Crystal; Symmetry; Functional; Remark; Result; experiment
tetragonal tristrontium aluminate; I4/mmm; Boltzmann equation in r2SCAN; -; "r2SCAN BTE coherent share of κ_lat at 300 K 5.47 %; ratio of maximum to minimum directional lattice thermal conductivity at 300 K from the Boltzmann transport equation with the r2SCAN functional 1.62; smallest principal value of the lattice thermal conductivity tensor at 300 K from the Boltzmann transport equation with r²SCAN 6.32 W/m-K; mode-averaged phonon linewidth normalized by frequency at 300 K with the r2SCAN meta-GGA 1.8 %; average lattice thermal conductivity at 300 K (r2SCAN) 8.93 W/m-K"; -
Ni2GeO4; Fd-3m; r2SCAN+U; without scattering by spins; "lattice thermal conductivity along the a axis at 300 K from the Boltzmann transport equation with r2SCAN+U 37.18 W/m-K; r2SCAN+U phonon thermal conductivity in the b direction at 300 K from the Boltzmann transport equation 37.18 W/m-K; κL along c at 300 K (r2SCAN+U, phonon BTE) 37.18 W/m-K; maximum directional κL at 300 K from the r2SCAN+U phonon Boltzmann transport equation 37.18 W/m-K; average κL at 300 K without isotope scattering (r2SCAN+U, phonon BTE) 38.44 W/m-K"; -
zinc blende beryllium sulfide; -; r²SCAN; -; highest principal lattice thermal conductivity (LTC) at 300 K from an r2SCAN phonon BTE calculation 149.93 W/m-K; -
CaMgSn; Pnma; r²SCAN; -; mean atomic volume 27 Å3/atom; volume 26.68 Å³/atom (diffraction)